Computed values

According to DFT-r2SCAN, La5Pt2O12 (space group C2/m) has a mean atomic volume of 15.5 Å3/atom.

According to DFT-r2SCAN, KNaO (space group P4/nmm) has a mean atomic volume of 16.2 Å3/atom.

According to DFT-r2SCAN, In4N12P6S (space group Cm, No. 8) has a mean atomic volume of 13.5 Å3/atom.

According to r2SCAN+rVV10, InK3P2 (space group Ibam, No. 72) has a mean atomic volume of 30.8 Å3/atom.

At the DFT-r2SCAN level, CrN3Zn2 (space group Cmc2_1, No. 36) shows a mean atomic volume of 11.3 Å3/atom.

At the r2SCAN+rVV10 level, manganese phosphorus triselenide (space group R-3, No. 148) shows a mean atomic volume of 23.4 Å3/atom.

At the r2SCAN+U level, chromium tantalate (space group I4_1md, No. 109) shows a mean atomic volume of 10.9 Å3/atom.

At the DFT-r2SCAN level, BiP2S6Tl (space group P2_1, No. 4) shows a mean atomic volume of 25.0 Å3/atom. Measurements on it find a volume of 23.81 Å³/atom (273 K, diffraction).

At the DFT-r2SCAN level, LiGaS2 (space group Pna21) shows a mean atomic volume of 20.1 Å3/atom. Experiment gives it a volume of 19.90 Å³/atom (diffraction).

According to DFT-r2SCAN, elpasolite Cs2NaYF6 (space group Fm-3m) has a mean atomic volume of 18.4 Å3/atom.

At the r2SCAN+U level, BaGd2NiO5 (space group Immm, No. 71) shows a mean atomic volume of 14.1 Å3/atom. Experimentally, it has a volume of 14.07 Å³/atom (diffraction).

At the DFT-r2SCAN level, Sr3Ga2N4 (space group Pnna) shows a mean atomic volume of 16.1 Å3/atom.

At the r2SCAN+rVV10 level, SSe5Sr6 (space group C2/m, No. 12) shows a mean atomic volume of 29.9 Å3/atom.

According to DFT-r2SCAN, BaF7Nb (space group P2_1/m, No. 11) has a mean atomic volume of 14.5 Å3/atom.

At the DFT-r2SCAN level, AgO4Ru (space group I4_1/a, No. 88) shows a mean atomic volume of 12.9 Å3/atom.

According to DFT-r2SCAN, lithium trihydrogen selenite (space group Pc, No. 7) has a mean atomic volume of 10.8 Å3/atom. Experimentally, it has a volume of 10.82 Å³/atom (diffraction).

According to DFT-r2SCAN, Ho2O4SSi (space group Pbcm, No. 57) has a mean atomic volume of 13.7 Å3/atom. In the lab, it shows a volume of 13.92 Å³/atom (diffraction).

At the DFT-r2SCAN level, magnesium hexafluorogermanate (space group R-3, No. 148) shows a mean atomic volume of 11.9 Å3/atom.

According to DFT-r2SCAN, C4IrSc3 (space group C2/m, No. 12) has a mean atomic volume of 11.6 Å3/atom. Experiment gives it a volume of 11.57 Å³/atom (diffraction).

According to r2SCAN+rVV10, MgAl2Te3Se (space group P1) has a mean atomic volume of 30.4 Å3/atom.

According to r2SCAN+rVV10, CrGeSe3 (space group R-3, No. 148) has a mean atomic volume of 22.5 Å3/atom.

At the r2SCAN+rVV10 level, AgSrTe3Y (space group Cmcm, No. 63) shows a mean atomic volume of 30.6 Å3/atom.

At the DFT-r2SCAN level, Al3C4Hf2 (space group P6_3/mmc, No. 194) shows a mean atomic volume of 11.7 Å3/atom.

At the DFT-r2SCAN level, lithium trisilicate (space group Pbcm, No. 57) shows a mean atomic volume of 11.9 Å3/atom. In experiments on it, the volume is 11.95 Å³/atom (298 K, diffraction).